Simulation summary

Sc2AlN3 in #164, (0001) in-plane biaxial strain of -1% by PBEsol → calculated smallest direct gap 1.759 eV
CaC2N2Se2 in #15, [010] axis strained uniaxially by +1.2% by PBEsol (remark: without LO-TO splitting) → highest zone-center phonon frequency 2021 cm-1
Ti4NiCu in #123 by PBEsol → density of states within about 0.2 eV of the Fermi level 0.628 states/eV per atom, shear modulus (Hill average) 60.53 GPa, Young's modulus (Hill average) 159.4 GPa, elastic constant C11 232.0 GPa, elastic constant C12 82.76 GPa, elastic constant C13 125.6 GPa
Al6P5As in #21 by GFN1-xTB (tight binding) → elastic Debye temperature 454.0 K
CsRbNa2S2 in #99 by r2SCAN → volume 29.1 Å³/atom
Ir3PtAl4 in Pmmm by HSE06 → calculated band gap 0.00 eV
RaS2 in C2/c, +1.6% biaxial strain in the (001) plane, other dimensions held by HSE06 → lowest optical phonon at the zone centre (negative if imaginary) 48.42 cm⁻¹
TaPd2 in #139 by N12 → lowest optical phonon at the zone centre (negative if imaginary) 125.6 cm⁻¹
Ba2HfPdO6 in #225 by PBEsol+DMFT → largest lasting moment of a d shell in the paramagnet 0.036 μB, largest instantaneous moment of a d shell 1.103 μB
W2GeSi3 in #5 by MACE-MPA-0 (machine-learned potential) → volume 13.8 Å³/atom
HfS3 in #11, [100] axis strained uniaxially by +3% by LDA → volume 19.5 Å³/atom
Y3NiAl4 in #229 by r2SCAN → volume 21.1 Å³/atom
PInO3 in #36 by MACE-MPA-0+D3(BJ) (machine-learned potential) → elastic Debye temperature 395.2 K
alpha-quartz SiO2 in P3221 by PET-OMAD-S (machine-learned potential) (remark: without LO-TO splitting) → highest zone-center phonon frequency 1125 cm-1; vs experiment: highest zone-centre phonon = 1157 cm⁻¹ (1.5 K, infrared reflectivity fit)
Rb2Ag2ThS4 in #12 by r2SCAN → mean electron effective mass 0.63 m_e
CsAgC2 in P42/mmc by vdW-DF2 → volume 32.0 Å³/atom
BaAgP in #187 by r2SCAN → volume 26.2 Å³/atom; vs experiment: BaAgP (P63/mmc): volume = 25.76 Å³/atom (diffraction)
Li2Ni4As3P in #38 by PBEsol → bulk modulus 99 GPa
Pd3Cd2 in #139 by PET-OMat-S (machine-learned potential) → lowest optical phonon at the zone centre (negative if imaginary) 85.02 cm⁻¹
FeV in Pm-3m, -1% biaxial strain in the (001) plane by rSCAN (remark: doubtful) → calculated band gap 0.00 eV
WSnS4 in #187 by HSE06+D3(BJ) → lowest optical phonon at the zone centre (negative if imaginary) 29.39 cm⁻¹
Ba8SiGe3O16 in #6 by r2SCAN+rVV10 → volume 16.4 Å³/atom
TaNb2Mo5 in #139, (001) in-plane biaxial strain of -0.5% by r2SCAN → lowest optical phonon at the zone centre (negative if imaginary) 129.5 cm⁻¹
MgCd2HgO4 in #160 by PET-OMat-S (machine-learned potential) → elastic constant C44 15.25 GPa, Poisson's ratio (Hill average) 0.393, longitudinal speed of sound in a polycrystal 4.203 km/s, transverse speed of sound in a polycrystal 1.766 km/s, elastic Debye temperature 235.5 K